* Mg₃Pd₂Rh [P3̄m1]: r²SCAN nearest neighbours (Mg–Rh) 2.66 Å, nearest neighbours (Mg–Pd) 2.67 Å
* CH₇N₉ [P2₁/c]: r2SCAN+rVV10 shifted to the HSE06 gap onset of direct absorption at 1 per μm 6.33 eV, computed onset above band gap 0.10 eV, onset of direct absorption at 10 per μm 6.95 eV, direct absorption at 589 nm 0.00 per μm, efficiency of an ideal solar cell 0.5 μm thick by direct absorption 0.0 %
* CrAl [P4/nmm]: r²SCAN largest spin moment within a sphere 2.14 μB
* C14H8S2 [P21/c]: r2SCAN+rVV10 volume 10.7 Å³/atom; vs observed: volume 11.53 Å³/atom (293 K, diffraction)
* Ca3MgNb2O9 [P21/c]: r2SCAN shifted to the HSE06 gap refractive index at 589 nm (nearly perpendicular to the ab plane) 2.08, refractive index at 589 nm (at 4° from a) 2.11, refractive index at 589 nm (along b) 2.11
* CrCuMg₁₄ [Amm2]: r²SCAN field gradient Vzz (Cu) -1.49 ×10²¹ V/m², field gradient's asymmetry (Cu) 0.08, quadrupole coupling size (Cu) 7.91 MHz, highest NQR line (Cu) 3.96 MHz
* Cl₄F₂Rb₂V [C2/m]: r2SCAN+U+rVV10 electrons per atom (filled shells, F 2p) 5.5, band centre from the valence band top (filled shells, F 2p) -4.22 eV
* Co₂Fe₅ [P1̄]: r²SCAN elastic constant (C11) 346 GPa, elastic constant (C12) 112 GPa, elastic constant (C13) 116 GPa, elastic constant (C22) 354 GPa, elastic constant (C23) 126 GPa, elastic constant (C33) 356 GPa
* Mg₂RhSi₂ [C2/m]: r²SCAN formation energy -0.50 eV/atom
* Bi2MnInO6 [P1]: r2SCAN+U field gradient Vzz (Mn) -1.83 ×10²¹ V/m², field gradient's asymmetry (Mn) 0.29, quadrupole coupling size (Mn) 14.6 MHz, highest NQR line (Mn) 4.30 MHz, field gradient Vzz (In) -5.72 ×10²¹ V/m², field gradient's asymmetry (In) 0.62
* GaRhS3 [Pnma]: r2SCAN shifted to the HSE06 gap refractive index at long wavelengths 2.72, electronic permittivity 7.42, refractive index at 589 nm 2.99, birefringence at long wavelengths 0.222, birefringence at 589 nm 0.273, onset of direct absorption at 1 per μm 2.86 eV
* InPt₂Sr₈ [C2/m]: r²SCAN absorption of a small sphere in water (400 to 700 nm) 38 μm²/μm³, absorption of a small sphere in water (700 to 1350 nm) 7.8 μm²/μm³
* F₆GaK₂Sc [Fm3̄m]: r²SCAN volume 17.4 Å³/atom
* AlLa₄Zn₃ [R3̄m]: r²SCAN mean Bader charge (La) 1.10 e, mean Bader charge (Zn) -1.06 e, mean Bader charge (Al) -1.23 e
* Cd₄GeSe₆ [Cc]: r2SCAN+rVV10 electron mass (at 11° from [10−1]) 0.17 m_e, electron mass (at 11° from [101]) 0.18 m_e, electron mass (along b) 0.19 m_e
* Ca2Mg3Pd2 [C2/m]: r²SCAN shear modulus 22.8 GPa, Young's modulus 59.4 GPa, Poisson ratio 0.30, density 3.81 g/cm³, hydrostatic bulk modulus 49.1 GPa, universal anisotropy index 0.56